Calculated properties

| Formula | Space group | Case | Method | Remark | Result | experiment |
|---|---|---|---|---|---|---|
| MgZnO₂ (magnesium zinc oxide) | R-3m, no. 166 | -0.8% isotropic strain within the (0001) plane | DFT (PBE) | - | strain normal to the (0001) plane 0.462 % | - |
| PtZrTiS₆ (platinum zirconium titanium sulfide) | - | freestanding sheet | PBE+SOC | - | hole mass (harmonic mean over directions) 0.485 m_e | - |
| ZnSiO3 | R32 | -1% uniaxial strain along [0001] | rigid-ion Morse (force field) | - | volume 8.9 Å³ per atom | unstrained ZnSiO3 (C2/c): volume 11.05 Å³/atom (diffraction) |
| LiMnAsO4 | Pnma | +1% uniaxial strain along [001], other dimensions held | DFT (PBE) | not the ground state | hole mass (harmonic mean over directions) 2.202 m_e; largest spin moment on one atom 4.142 μB; energy relative to the unstrained cell 0.533 meV/atom; uniaxial stress, positive in tension 1.477 GPa | - |
| CoPdGe | P4/nmm | - | PET-OMat-S (machine-learned potential) | without LO-TO splitting | highest zone-center phonon 287 cm⁻¹ | - |
| SbBN₂ | P-3m1, no. 164 | - | rev-vdW-DF2 | - | hole mass (harmonic mean over directions) 0.593 m_e | - |
| Li₂ZrTeO₆ | R3, no. 146 | - | r2SCAN meta-GGA | - | electron effective mass 0.77 electron masses | - |
| ZrGeSi₂O₈ | I-4, no. 82 | +1.5% isotropic strain within the (001) plane | DFT (PBE) | - | calculated band gap 2.16 eV | - |
| Ti3VO8 | C222 | -3% uniaxial strain along [100], other dimensions held | DFT (PBE) | - | largest spin moment on one atom 0.815 μB | - |
| Cd₂ZnSe₂Te | Immm, no. 71 | - | PET-OMat-S (machine-learned potential) | - | formation energy -0.36 eV per atom | - |
| MgFeO2 | Pmmm | - | MACE-MPA-0 (machine-learned potential) | doubtful | volume 10.6 Å³ per atom | - |
| BiMnF₆ (bismuth manganese fluoride) | Cmme, no. 67 | - | PBE+U | - | volume 13.7 Å³ per atom | - |
| Au₄InGe (gold indium germanide) | R3, no. 146 | - | PET-OMAD-S (machine-learned potential) | - | formation energy -0.01 eV per atom | - |
| cubic CaTiO₃ | Pm-3m, no. 221 | at 2.5 GPa | GW (G0W0 from PBEsol) | - | calculated band gap 3.70 eV | CaTiO3 (Pnma) at ambient pressure: band gap 3.5 eV (approximate value) |
| SiWO₅ | I4mm, no. 107 | at 3 GPa | PET-OMAD-S (machine-learned potential) | - | volume 14.5 Å³ per atom | - |
| MgMo₄Al intermetallic | C2/m, no. 12 | - | PET-OMat-S (machine-learned potential) | - | volume 16.3 Å³ per atom | - |
| MgSnN2 | P3m1 | at 10 GPa | PET-OMAD-S (machine-learned potential) | - | lowest optical phonon at the zone centre (negative if imaginary) 119.0 cm⁻¹ | - |
| Co₃AlB (cobalt aluminum boride) | Pm-3m, no. 221 | - | MS2 | doubtful | volume 10.6 Å³ per atom | - |
| Al3GaP4 | P-43m | - | PBE+SOC | - | calculated smallest direct gap 1.615 eV | - |
| MgRuPBi | R3m, no. 160 | - | SevenNet-0 (machine-learned potential) | - | formation energy -0.15 eV per atom | - |
| GaAl₃O₆ (gallium aluminum oxide) | R3, no. 146 | - | DFT (PBEsol) | - | static dielectric constant 11.3 | - |
| WMo₃SeTe₇ | - | freestanding sheet | rev-vdW-DF2 | - | density of states within about 0.2 eV of the Fermi level 0.248 states/eV per atom | - |
| α-HScO₂ | - | - | DFT (PBEsol) | - | density 3.349 g/cm³; mean distance to the nearest neighbour 1.431 Å; lattice constant a 10.22 Å; lattice constant b 3.201 Å; lattice constant c 4.727 Å; mean distance from the Sc site to its 6 nearest neighbours 2.121 Å | HScO2 (orthorhombic, Cmcm): density 3020 kg/m³ |
| Zr₁₀Al₃P₃ (zirconium aluminum phosphide) | P-62m, no. 189 | - | SevenNet-0 (machine-learned potential) | - | elastic constant C44 27.85 GPa; Poisson's ratio (Hill average) 0.368; longitudinal speed of sound in a polycrystal 4.952 km/s; transverse speed of sound in a polycrystal 2.265 km/s; elastic Debye temperature 281.1 K | - |
| rock-salt KI | - | under uniaxial strain of -1.5% in the [110] direction, other dimensions fixed | DFT (PBEsol) | - | energy relative to the unstrained cell 0.657 meV/atom; uniaxial stress, positive in tension -0.314 GPa | - |
| Mo₂SeTe₃ | P3m1, no. 156 | - | HSE06@PBE | - | calculated band gap 0.86 eV | - |
| Pb₃S₂Se | P-3m1, no. 164 | -0.75% uniaxial strain parallel to [11-20] | HSE06@PBE | - | calculated band gap 0.51 eV | - |
| Ba₃TaZr₂O₉ (barium tantalum zirconium oxide) | P4/mmm, no. 123 | - | DFT (PBE) | - | volume 14.8 Å³ per atom | - |
| YInN2 | P-3m1 | - | r2SCAN meta-GGA | without LO-TO splitting | highest zone-center phonon 596 cm⁻¹ | - |
| CsMn₂P₆O₁₈ | P-1, no. 2 | - | PBE+U | - | magnetic moment 0.33 μB per atom | - |
| Sr₂ZrFeO₆ (strontium zirconium iron oxide) | Fm-3m, no. 225 | +1.6% uniaxial strain parallel to [110] | DFT (PBEsol) | - | density of states within about 0.2 eV of the Fermi level 0.363 states/eV per atom; spin polarisation near the Fermi level -99.97 %; largest spin moment on one atom 1.688 μB | - |
| GaGeSbSe4 | I-4m2 | at 1.5 GPa | DFT-LDA | - | change in volume -2.213 % | - |